DFT results

CdSnZn2O4 in Pm, No. 6, In at the Cd position, sublattice concentration 1/4 by r²SCAN+D3(BJ) -> cell parameter a 4.804 angstrom, lattice constant b 3.333 angstrom, lattice parameter c 7.211 angstrom, average distance from the impurity site to the 4 nearest atoms 2.198 angstrom, change in cell volume per atom -0.810 %
PdAuCuSn4 in P2/m, No. 10 by DFT (r2SCAN) (remark: doubtful: the k-mesh, or the interpolation on it, may be too coarse) -> cell parameter a 7.637 angstrom, lattice constant b 4.357 angstrom
ZnVO3 in Cmcm, No. 63, Cl at the O position (4-fold site), sublattice concentration 1/18 by DFT-PBEsol -> cell parameter a 5.435 angstrom, lattice constant b 10.13 angstrom, lattice parameter c 5.332 angstrom, average distance from the impurity site to the 4 nearest atoms 2.443 angstrom, change in cell volume per atom 5.004 %
BaLaFeNbO6 in I-4, No. 82, N at the O position (6-fold site), sublattice concentration 1/24 by DFT (r2SCAN) -> cell parameter a 5.665 angstrom, lattice parameter c 8.211 angstrom, average distance from the impurity site to the 2 nearest atoms 1.964 angstrom, change in cell volume per atom 0.555 %
Fe4CoAl5 in P4/mmm, No. 123 by DFT-PBEsol -> cell parameter a 2.840 angstrom, lattice parameter c 14.21 angstrom
Nb2W2Ge3Si5 in Pmm2, No. 25, Bi at the Ge position (site 2 of 3), sublattice concentration 1/6 by DFT (r2SCAN) -> cell parameter a 4.690 angstrom, lattice constant b 4.694 angstrom, lattice parameter c 8.194 angstrom, average distance from the impurity site to the 10 nearest atoms 2.798 angstrom, change in cell volume per atom 3.117 %
BiSbTe3 in C2/m, No. 12, P at the Te position (next to 4 Te), 16.7% P doping by DFT-PBEsol -> cell parameter a 18.66 angstrom, lattice constant b 4.232 angstrom, lattice parameter c 7.681 angstrom, average distance from the impurity site to the 4 nearest atoms 2.789 angstrom, change in cell volume per atom -6.228 %
W4MoC5 in P-6m2, No. 187 by DFT (r2SCAN) -> cell parameter a 2.912 angstrom, lattice parameter c 14.16 angstrom
PtCu3 in Pm-3m, Al substituting for Cu, 1 in 24 by DFT (r2SCAN) -> cell parameter a 3.688 angstrom, average distance from the impurity site to the 12 nearest atoms 2.616 angstrom, change in cell volume per atom 0.404 %
L10 CoPt in P4/mmm, No. 123, Mn at the Pt position, 25% Mn doping by DFT (r2SCAN) -> cell parameter a 2.701 angstrom, lattice parameter c 3.657 angstrom, average distance from the impurity site to the 12 nearest atoms 2.663 angstrom, change in cell volume per atom 0.053 %
Mo2GeSi3 in P4mm, No. 99 by DFT (r2SCAN) -> cell parameter a 3.232 angstrom, lattice parameter c 7.922 angstrom, ρ_calc 6.998 g cm⁻³, average nearest-neighbor distance 2.594 angstrom, min. internuclear distance 2.561 angstrom
Cs2Hg3Sn2S8 in P-1, No. 2 by DFT (r2SCAN) -> cell parameter a 6.866 angstrom, lattice constant b 8.031 angstrom, lattice parameter c 9.337 angstrom, ρ_calc 4.942 g cm⁻³, average nearest-neighbor distance 2.561 angstrom, mean bond length at the Cs site for 9-fold coordination 3.822 angstrom; vs expt.: a = 7.878, b = 9.157, c = 6.803 Å (on the paper's own axes), density 5.207 g/cm³ (triclinic, X-ray)
YbMgSi in Pnma by DFT (r2SCAN) (remark: doubtful) -> cell parameter a 7.241 angstrom, lattice constant b 4.340 angstrom, lattice parameter c 8.312 angstrom
In4ClI3 in Cmmm, No. 65, Zn at the In position (next to 1 Cl and 5 I), sublattice concentration 1/16 by hybrid DFT (HSE06) (remark: doubtful: the cells may differ in a second way, such as a distortion that only some of them made, so their differences needn't come from the stated change) -> cell parameter a 9.606 angstrom, lattice constant b 14.16 angstrom, lattice parameter c 4.836 angstrom, change in cell volume per atom 0.120 %
IGZO in R3m, No. 160, Br at the O position (next to 3 Ga), sublattice concentration 1/28 by DFT (r2SCAN) -> cell parameter a 3.388 angstrom, lattice parameter c 25.63 angstrom, average distance from the impurity site to the 3 nearest atoms 2.393 angstrom, change in cell volume per atom 4.228 %
cinnabar-type mercury selenide in P3221, No. 154 by DFT (r2SCAN) -> cell parameter a 4.417 angstrom, lattice parameter c 9.911 angstrom
In2Al2N3Sb in Pm by DFT (r2SCAN) -> cell parameter a 6.357 angstrom, lattice constant b 3.529 angstrom, lattice parameter c 11.86 angstrom
AgCrTiS4 in P2/m, No. 10, Cd at the Cr position, sublattice concentration 1/4 by DFT (r2SCAN) -> cell parameter a 6.086 angstrom, lattice constant b 3.525 angstrom, lattice parameter c 12.61 angstrom, average distance from the impurity site to the 6 nearest atoms 2.601 angstrom, change in cell volume per atom 2.070 %
Nb5Te4 in I4/m, No. 87, I at the Te position, sublattice concentration 1/12 by DFT (r2SCAN) (remark: doubtful: the cells may differ in a second way, such as a distortion that only some of them made, so their differences needn't come from the stated change) -> cell parameter a 10.23 angstrom, lattice parameter c 4.157 angstrom, average distance from the impurity site to the 6 nearest atoms 3.006 angstrom, change in cell volume per atom 8.859 %
Ti3Ni5 in P4/mmm, No. 123 by DFT (r2SCAN) -> cell parameter a 3.073 angstrom, lattice parameter c 10.56 angstrom, ρ_calc 7.277 g cm⁻³, average nearest-neighbor distance 2.504 angstrom, min. internuclear distance 2.462 angstrom
Mg2Y3Ag in P4/mmm by DFT (r2SCAN) -> cell parameter a 3.734 angstrom, lattice parameter c 11.31 angstrom, ρ_calc 4.458 g cm⁻³, average nearest-neighbor distance 3.214 angstrom, min. internuclear distance 3.168 angstrom
Cu11In9 in P2/m, Cd substituting for In (site 1 of 5), 1 in 18 by DFT (r2SCAN) -> cell parameter a 7.339 angstrom, lattice constant b 4.340 angstrom, lattice parameter c 10.41 angstrom, average distance from the impurity site to the 12 nearest atoms 2.903 angstrom, change in cell volume per atom -0.289 %
SbSeCl, 2D sheet by DFT-PBEsol -> cell parameter a 3.913 angstrom, lattice constant b 13.45 angstrom, height difference Δz between the highest and lowest atoms 3.300 angstrom
calcium stannate in R-3, No. 148, Bi at the Ca position, sublattice concentration 1/8 by DFT (r2SCAN) -> cell parameter a 5.553 angstrom, lattice parameter c 15.29 angstrom, average distance from the impurity site to the 6 nearest atoms 2.411 angstrom, change in cell volume per atom 1.806 %